crystal	space group	system	functional	remark	result	measured
Pt3O4	Pm-3n	(111) facet, 6.4-Å-thick slab	DFT (r2SCAN)	-	electron work function 5.60 eV	-
MnS2	R-3m	-	rMS-RPBEl	-	computed band gap Eg 0.00 eV	MnS2 (Pa-3): band gap 2.0 eV (approximate value quoted from Zhou et al.)
Zr2Co6B	Fm-3m	-	DFT (r2SCAN)	-	cell parameter a 7.521 angstrom	-
Pt3Ge2	Cmcm	Ta on the Ge site (7-fold site), substituted fraction x = 1/12	r2SCAN+SOC	doubtful: it includes the strain energy of another functional's geometry	substitution energy 0.34 eV	-
Ca4GeS5	I4	(100) facet, 13.3-Å-thick slab	hybrid DFT (HSE06)	-	ionization potential (IP) 4.75 eV	-
Rh2Pd	P-3m1	(0001) facet, 19.8-Å-thick slab	DFT (r2SCAN)	-	electron work function 5.30 eV	-
Heusler TiCu2Al	-	vanadium on the Ti site, 25% V doping	GAM	doubtful	net spin magnetic moment per cell 2.295 Bohr magnetons	-
Cu4La3SbO4S2Se2	I4mm	-	DFT (r2SCAN)	-	ΔEf -1.91 eV per atom	-
ScHfZr2N	P2/m	-	rev-vdW-DF2	-	average DOS within approximately ±0.4 eV of the Fermi level 0.908 states/eV per atom	-
Sn3Si3C4Ge2	Cm	-	DFT (PBEsol)	-	volume per atom 16.4 Å³ per atom	-
BaMg2Ag4Zn	R-3m	(11-20) facet, 4.6-Å-thick slab	PET-OMAD-S (machine-learned potential)	-	surface energy γ 0.71 J m-2	-
CoPt	P-1	-	DFT (PBEsol)	-	magnetization M 1.10 μ_B/atom	CoPt (tetragonal, P4/mmm): saturation moment per atom 1.18 μB (low temperature)